At the hybrid DFT (HSE06) level, MgCdCa2O4 (R3m) shows a calculated VBM–CBM gap of 2.95 eV.
At the DFT (r2SCAN) level, Ba2Sr2Ag (P4/mmm) (using the Ba2Sr2Cu cell parameters) shows a calculated VBM–CBM gap of 0.00 eV.
At the DFT (PBEsol) level, M'-YTaO4 (+1% biaxial strain parallel to (100)) shows a calculated VBM–CBM gap of 4.03 eV. In experiments on unstrained YTaO4 (P2/c), the band gap is 5.1 eV (powder, absorption edge and luminescence excitation).
At the DFT (PBEsol) level, VPt (P4/mmm) (+4.5% biaxial strain in the (100) plane) shows a calculated VBM–CBM gap of 0.00 eV.
According to mBJ, Cs2SiGeH6 (Pm) has a calculated VBM–CBM gap of 3.30 eV.
At the vdW-DF3-opt2 level, CuO (P42/mmc) (+4.5% biaxial strain parallel to (100)) shows a calculated VBM–CBM gap of 0.00 eV.
According to DFT (r2SCAN), LiIrTe2 (P-3m1) ([11-20]–[1-100] shear strain: +2.25%) has a calculated VBM–CBM gap of 0.25 eV.
At the RS-DDH level, wurtzite MgSe (P63mc) (-2.4% biaxial strain parallel to (10-10)) shows a calculated VBM–CBM gap of 4.11 eV. Measurements on unstrained MgSe (zinc blende, F-43m) find a band gap of 4.05 eV (300 K).
According to hybrid DFT (HSE06), Ca2InSbO6 (C2/m) (+0.8% biaxial strain parallel to (100)) has a calculated VBM–CBM gap of 3.80 eV. In the lab, unstrained Ca2InSbO6 (P21/c) shows a band gap of 4.5 eV (powder, diffuse reflectance).
At the N12-SX level, AlBN2 (R3m) (ε_[0001] = +1.5%, uniaxial) shows a calculated VBM–CBM gap of 4.07 eV.
According to B3LYP, 2H-WS2 (P63/mmc) (-4.5% uniaxial strain along [1-100]) has a calculated VBM–CBM gap of 2.13 eV. In experiments on unstrained WS2 (2H, P63/mmc), the band gap is 1.4 eV (bulk, indirect).
According to CAM-B3LYP, Al2AsSb (R3m) (ε_[11-20] = +0.5%, uniaxial) has a calculated VBM–CBM gap of 3.76 eV.
According to DD-PBE0, Ca4PCl5 (C2/m) (ε_[100] = +2%, uniaxial) has a calculated VBM–CBM gap of 3.90 eV.
According to DFT (r2SCAN), Pd3Cu (Pmm2) has a calculated VBM–CBM gap of 0.00 eV.
According to rVV10, TiCu3Al4 (P4/mmm) has a calculated VBM–CBM gap of 0.00 eV.
According to evGW0@r2SCAN, MoSTe (R3m) ((0001)-plane biaxial strain: +2%, cell clamped out of plane) (remark: doubtful: the step to a band edge, which was taken from another method's bands, may not hold here) has a calculated VBM–CBM gap of 0.75 eV.
According to DSH, Hf2N2Se (Immm) has a calculated VBM–CBM gap of 3.21 eV.
According to vdW-DF-C09, Ba2ScVO6 (Fm-3m) has a calculated VBM–CBM gap of 1.37 eV.
According to r2SCAN+D3(BJ), W2MoC2Si (Cm) has a calculated VBM–CBM gap of 0.00 eV.
At the r2SCAN+SOC level, In3GaN2As2 (Cm) shows a calculated VBM–CBM gap of 0.00 eV.
At the HISS level, In5AlN4As2 (P3m1) shows a calculated VBM–CBM gap of 0.00 eV.
At the PBEsol+SOC level, CdLa2VO6 (R-3) shows a calculated VBM–CBM gap of 0.00 eV.
According to HSEsol+SOC, Zr5Ni3 (P4/mmm) (using the Ti5Ni3 cell parameters) has a calculated VBM–CBM gap of 0.00 eV.
At the SCAN level, Pd2B (Pnnm) (-3.6% biaxial strain parallel to (100)) shows a calculated VBM–CBM gap of 0.00 eV.